DFT results

compound; symmetry; case; method; result; observed
rhombohedral Ca₄RhAg₃; R3̄m; point defect Caᵢ⁰, calculated in a cell of 32 atoms; vdW-DF-C09; density of states within about 0.4 eV of the Fermi energy 0.522 states/eV per atom; -
(110) tetragonal Y₃Cu surface; P4/mmm; film 9.8 angstroms in thickness; DFT-LDA; work function φ 2.43 eV; -
orthorhombic TeO₂; P2₁2₁2₁; point defect Mn_Te, 1/8 substitution; HSE06 hybrid DFT; "calculated largest gap near EF 2.599 eV; calculated occupied-unoccupied gap 2.599 eV; total spin magnetic moment of the cell 3 μ_B; largest single-site spin moment (m_max) 2.833 μ_B"; undoped TeO2 (α, P41212): optical gap = 3.75 eV
hexagonal Mo₂CSi; P6̄m2; -; r2SCAN meta-GGA; volume per atom 12.5 Å^3/atom; -
MgZrNi2; Fm-3m; -; BEEF-vdW; volume per atom 15.5 Å^3/atom; -
tetragonal BaMg₆Al₂; P4/mmm; -; HSE06 hybrid DFT; "density of states within about 0.4 eV of the Fermi energy 0.353 states/eV per atom; isotropic shear modulus μ (Hill approximation) 27.34 GPa; E_Hill 66.04 GPa; single-crystal elastic constant C11 81.66 GPa; single-crystal elastic constant C12 6.64 GPa; single-crystal elastic constant C13 28.03 GPa"; -
(101̄0) trigonal Mg₄Rh₂Ag₃ surface; P3̄m1; film 11.5 angstroms in thickness; DFT (PBEsol); work function φ 4.08 eV; -
CdZn2STe2; I-4m2; neutral Te vacancy, 30-atom cell, from the pure elements; MACE-MPA-0 (machine-learned potential); energy of formation 1.90 eV; -
monoclinic Ag₅SnSe₆; C2/m; -; HSE06 hybrid DFT; calculated bandgap energy 0.00 eV; -
monoclinic ordered In₀.₄Ga₀.₆P₀.₆Sb₀.₄; Cm; point defect P_Sb⁰ (next to 3 Ga and 1 In), 30-atom host supercell, chemical potentials taken from the elemental phases; r2SCAN meta-GGA; energy of formation -0.50 eV; -
monoclinic ordered ZnSe₀.₅Te₀.₅; Cm; point defect S_Te (site 2 of 3), 1/9 substitution; r²SCAN+D3(BJ)-ATM; "calculated largest gap near EF 1.427 eV; calculated occupied-unoccupied gap 1.427 eV"; undoped ZnSe0.5Te0.5 (alloy, F-43m): band gap = 2.3 eV
(010) orthorhombic Ti₃Ir₂CuGaAl₂ surface; Amm2; film 12.4 angstroms in thickness; r2SCAN meta-GGA; "average nearest-neighbor distance 2.544 angstrom; z_max − z_min of the slab's atomic positions 10.69 angstrom; shortest interatomic distance d_min 2.478 angstrom"; -
Zr3Fe; Cmcm; -; r2SCAN meta-GGA; ΔHf 0.01 eV per atom; -
Si₂Se; -; point defect Si_Se⁰ in a sheet, calculated in a cell of 24 atoms; DFT (PBEsol); ionization energy 4.89 eV; -
cubic MgO; Fm3̄m; point defect Ge_Mg, 1/27 substitution; optPBE-vdW; substitution energy E_sub 5.33 eV; -
tetragonal PdAu₄; I4/m; -; PET-OMAD-S (machine-learned potential); bulk modulus B 172 GPa; -
(010) monoclinic Ag₂HgGeSeTe₃ surface; Cm; film 13.3 angstroms in thickness; vdW-DF2; electron affinity χ 5.21 eV; -
(100) tetragonal MoCoNi₂Si₅ surface; I4̄m2; film 3.8 angstroms in thickness; DFT-LDA; work function φ 4.71 eV; -
hexagonal Sc₁₀Ge₃Te₃; P6̄2m; -; r2SCAN meta-GGA; "lattice parameter along the a axis 8.217 angstrom; lattice constant c 5.825 angstrom"; -
chalcopyrite CuGaTe₂; -; point defect Ru_Ga, 1/10 substitution; r2SCAN meta-GGA; "lattice parameter along the a axis 6.019 angstrom; lattice constant c 12.00 angstrom; mean dopant-site bond length (CN = 4) 2.563 angstrom; relative variation of the volume per atom -0.612 %"; -
Mg3Y3Cu2Ga; P-62m; (10-10) surface, 12.9 Å film; HSE06 hybrid DFT; work function φ 3.13 eV; -
scheelite ScVO₄; -; -; r²SCANh; "calculated largest gap near EF 3.724 eV; calculated occupied-unoccupied gap 3.724 eV"; ScVO4 (I41/amd): optical gap = 3.49 eV (77 K, lowest band of the luminescence excitation spectrum)
stannite-type Cu₂ZnGeS₄; -; point defect Sn_Zn, 1/4 substitution; r2SCAN meta-GGA; substitution energy E_sub 2.35 eV; -
NaRhS2; P-3m1; -; PET-OMat-S (machine-learned potential); "isotropic shear modulus μ (Hill approximation) 34.40 GPa; E_Hill 88.26 GPa; single-crystal elastic constant C11 143.4 GPa; single-crystal elastic constant C12 50.99 GPa; single-crystal elastic constant C13 37.44 GPa; single-crystal elastic constant C33 90.90 GPa"; -